Calculated properties

Calculations on rock-salt RbI in Fm-3m (on the r2SCAN+rVV10 structure) with LC-ωPBE yield a calculated direct band gap of 9.77 eV. Experiment gives it a band gap of 6.1 eV (rocksalt). Calculations on tetragonal TlCuSe2 in I-42d, #122 with r²SCAN, corrected for spin-orbit coupling yield a formation energy of -0.3 eV atom⁻¹. In the lab, TlCuSe2 (I-42d) shows a formation enthalpy of -98 kJ/mol (at 298 K, by electromotive force measurements). With revPBE, we obtain for diamond cubic Si in Fd-3m a long-wavelength transverse optical (TO) phonon frequency of 500 cm⁻¹ and a LO(Γ) frequency of 500 cm⁻¹. In experiments on it, the zone-centre TO phonon is 521 cm⁻¹ (diamond, 298 K, degenerate with LO) and the zone-centre LO phonon is 525.6 cm⁻¹. Calculations on trigonal BiTeI in P3m1, #156 with BLYP (remark: it relaxed far from the starting structure; the highest polar mode's) yield a long-wavelength transverse optical (TO) phonon frequency of 135 cm⁻¹. Calculations on cubic MnIrSn in F-43m, #216 with vdW-DF2 yield a formation energy of -0.1 eV atom⁻¹. With B3LYP, we obtain for CsCl-type CsI a Debye temperature TD of 90.9 K. Measurements on CsI (Pm-3m) find a Debye temperature of 128 K (CsCl structure, 0 K, calorimetric, low-temperature limit, low-temperature specific heat). Calculations on hexagonal Tl in P6_3/mmc, #194 with rev-vdW-DF2 yield a second-order elastic constant C33 of 52.6 GPa, a second-order elastic constant C44 of 7.9 GPa and a second-order elastic constant C66 of 4.0 GPa. Experimentally, it has a C33 of 52.8 GPa (hexagonal, single crystal, 298 K, adiabatic), a C44 of 7.2 GPa (hexagonal, single crystal, 298 K) and a C66 of 2.7 GPa (hexagonal, single crystal, 298 K). With PBE0, we obtain for cubic CsSnCl3 in Pm-3m, #221 a lattice parameter along the a axis of 5.603 Å. In experiments on CsSnCl3 (Pm-3m), a = 5.589 Å (powder XRD). Calculations on monoclinic KSi2P3 in C2/c, #15 with B3LYP yield a volume of 24 Å^3/atom. Experiment gives KSi2P3 (C2/c) a volume of 22.44 Å³/atom (296 K, diffraction). Calculations on diamond cubic Sn with r2SCAN yield a lattice parameter along the a axis of 6.568 Å. In the lab, Sn (Fd-3m) shows a = 6.49 Å (293 K, semiconducting tin). Calculations on tetragonal LaCoGe3 in I4mm, #107 with LAK yield a formation energy of -0.4 eV atom⁻¹. With revPBE, we obtain for monoclinic Tl2Te in C2/c, #15 (remark: it relaxed far from the starting structure) a volume of 40 Å^3/atom. As measured, it has a volume of 32.68 Å³/atom (293 K, diffraction). With rev-vdW-DF2, we obtain for greenockite (CdS) a lattice parameter along the a axis of 4.161 Å and a c of 6.782 Å. As measured, it has a = 5.83 Å. With rVV10, we obtain for sillenite-type Bi12GeO20 a compression modulus of 60 GPa. As measured, it has a bulk modulus of 63.3 GPa. Calculations on triclinic BaZnP2O7 in P-1, #2 with r²SCANh yield a calculated band gap of 6.3 eV. With LAK, we obtain for rocksalt LaS in Fm-3m, #225 a lattice parameter along the a axis of 5.968 Å. Experimentally, LaS (Fm-3m) has a = 5.854 Å (cubic). With B3LYP, we obtain for L12 LuPt3 in Pm-3m, #221 a formation energy of -1.2 eV atom⁻¹. Calculations on HoCoO3 in Pnma with AM05 yield a volume of 10 Å^3/atom. As measured, it has a volume of 10.27 Å³/atom (diffraction). With r2SCAN, we obtain for delafossite PdCrO2 a cohesive energy E_coh of 5.01 eV atom⁻¹. With r2SCAN, we obtain for wolframite-type InTaO4 a volume of 12 Å^3/atom. Experimentally, it has a volume of 11.98 Å³/atom (diffraction). With HSE06+D3, we obtain for tetragonal Rh2VSn in I4/mmm, #139 a formation energy of -0.8 eV atom⁻¹. Calculations on monoclinic Tl2SnS3 in C2/m, #12 (on the r2SCAN+rVV10 structure) with LC-ωPBE yield a calculated direct band gap of 5.82 eV. When it is measured, the band gap is 1.44 eV (monoclinic). Calculations on ScAlO3 perovskite with HSEsol yield a calculated band gap of 6.6 eV. With BLYP, we obtain for Y-211 (BaY2CuO5) (remark: in its own antiferromagnetic order) a magnetic moment of 0.0 Bohr magnetons per atom. Calculations on rock-salt SnTe in Fm-3m with vdW-DF2 yield a second-order elastic constant C33 of 85.0 GPa, a second-order elastic constant C44 of 14.5 GPa and a second-order elastic constant C66 of 14.5 GPa. In experiments on it, the C44 is 11.72 GPa (298 K). Calculations on monoclinic NiWO4 in P2/c, #13 (on the r2SCAN+U structure) with r²SCAN0 yield a calculated band gap of 5.2 eV. Experimentally, it has a band gap of 2.97 eV (wolframite). With B3LYP, we obtain for tetragonal KIO4 in I4_1/a, #88 a calculated band gap of 4.6 eV. Calculations on chalcopyrite CuInS2 in I-42d with BEEF-vdW (remark: without LO-TO splitting) yield a top zone-centre optical mode of 295 cm⁻¹. In the lab, it shows a highest zone-centre phonon of 328 cm⁻¹ (infrared spectroscopy). Calculations on monoclinic Ti3O5(OH)2 in C2/m, #12 with BEEF-vdW yield a calculated band gap of 3.1 eV. Measurements on Ti3O5(OH)2 (layered trititanate, C2/m) find a band gap of 3.65 eV (nanostructure, UV-vis diffuse reflectance). With rev-vdW-DF2, we obtain for CaSnO3 in Pnma a formation energy of -2.4 eV atom⁻¹. Calculations on ottemannite Sn2S3 in Pnma with vdW-DF2 yield a lattice parameter along the a axis of 9.474 Å, a lattice constant b of 3.943 Å and a c of 14.611 Å. Measurements on it find a = 8.864, b = 3.747, c = 14.02 Å (diffraction, on the paper's own axes). With r²SCAN+rVV10, we obtain for chalcopyrite ZnSnAs2 a cohesive energy E_coh of 3.07 eV atom⁻¹.